Computed values

With WC, we obtain for Co7GeSi [No. 156] (P = 9 GPa) an electronic density of states near the Fermi level (within about 0.2 eV) of 1.135 states/eV per atom, a spin polarisation in the vicinity of the Fermi level of -59.42 % and a maximum spin magnetic moment on a single atom of 1.505 μ_B.
With PBEsol+D3(BJ), we obtain for ZrBaTe6 [No. 38] ((001) in-plane biaxial strain of +1.5%) an electronic density of states near the Fermi level (within about 0.2 eV) of 0.440 states/eV per atom.
Calculations on AlGaNP [No. 25] ((001) in-plane biaxial strain of +1%) with PBEsol (remark: doubtful) yield an electronic density of states near the Fermi level (within about 0.2 eV) of 0.035 states/eV per atom.
Experiment gives CrNiAs (P-62m) an ordered moment of 1.25 μB (powder, for Cr, neutron diffraction). Calculations on CrNiAs [P-62m] with revPBE yield an electronic density of states near the Fermi level (within about 0.2 eV) of 0.356 states/eV per atom, a spin polarisation in the vicinity of the Fermi level of 12.50 % and a maximum spin magnetic moment on a single atom of 3.389 μ_B.